DFT-r2SCAN predicts that orthorhombic Nb7C2N5 (Immm, no. 71) (-1% (010) biaxial strain) has a calculated band gap of 0.00 eV. DFT-HSE06 gives alpha-lead fluoride a calculated band gap of 5.69 eV. Experiment gives PbF2 (cubic, Fm-3m) a band gap of 5.0 eV. DFT-HSE06 gives manganese aluminum boride MAB phase (-1.2% (001) biaxial strain) a calculated band gap of 0.00 eV. Experiment gives unstrained Mn2AlB2 (Cmmm) a band gap of 0 eV (metallic, no gap). DFT-HSE06 predicts that orthorhombic Al3In3P2Bi3Sb (Pmm2, no. 25) has a calculated band gap of 0.00 eV. DFT (LDA) predicts that triclinic C10H5FN2 (P-1, no. 2) has a calculated band gap of 2.06 eV. DFT-HSE06 predicts that orthorhombic NbSn2 (Fddd, no. 70) has a calculated band gap of 0.00 eV. In the lab, it shows a band gap of 0 eV (a metal, no gap). AM05 gives trirutile MgBi2O6 (+2% (001) biaxial strain) a calculated band gap of 0.00 eV. As measured, unstrained MgBi2O6 (P42/mnm) has an optical gap of 1.61 eV (diffuse reflectance). PBEsol+DMFT predicts that rhombohedral Co3Ni2AgIn2 (R3m, no. 160) has a calculated band gap of 0.00 eV. DFT-r2SCAN gives α-Sr2VO4 (I4/mmm) (-1.5% biaxial strain in the (100) plane) a calculated band gap of 0.00 eV. As measured, Sr2VO4 (I4/mmm) has a band gap of 0.2 eV (film, optical conductivity). rVV10 gives tetragonal V2MoGe2 (P4/mbm, no. 127) (-1% (110) biaxial strain) a calculated band gap of 0.00 eV. HISS predicts that monoclinic C10H24N2NiO6 (C2, no. 5) (P = 2 GPa) has a calculated band gap of 6.61 eV. PBEsol+DMFT gives MoWRh2Co4 (Amm2) a calculated band gap of 0.00 eV. DFT-r2SCAN predicts that hexagonal Ti3Co2Al3 (P-62m, no. 189) has a calculated band gap of 0.00 eV. DFT-r2SCAN gives trigonal PbCd2SSe2 (P3m1, no. 156) a calculated band gap of 0.49 eV. DFT-HSE06 predicts that triclinic Zn4As3P5 (P1, no. 1) has a calculated band gap of 2.02 eV. PBEsol+DMFT predicts that orthorhombic V2Cu (Fmmm, no. 69) has a calculated band gap of 0.00 eV. GLLB-SC gives tetragonal BaCu2O2 (I4_1/amd, no. 141) (+2% [100] uniaxial strain, lateral dimensions fixed) a calculated band gap of 3.47 eV. PBEsol+DMFT predicts that orthorhombic TiTa2C (Cmmm, no. 65) (in the ZrTa2C lattice) has a calculated band gap of 0.00 eV. DFT-HSE06 gives orthorhombic V6CrFe (Cmmm, no. 65) (P = 5 GPa) a calculated band gap of 0.00 eV. DFT-HSE06 predicts that Sc4AsSe4 (C2/m) has a calculated band gap of 0.00 eV. DFT-HSE06 predicts that Ba2ZnWO6 (R-3m) has a calculated band gap of 4.58 eV. vdW-DF-cx predicts that orthorhombic NbWPt2Te8 (Pmm2, no. 25) has a calculated band gap of 0.00 eV. HSE06@PBE predicts that trigonal PbCdTe2 (P3m1, no. 156) has a calculated band gap of 1.22 eV. DFT-PBEsol gives trigonal KMgBiI6 (P312, no. 149) (+0.5% (0001) biaxial strain) a calculated band gap of 2.74 eV.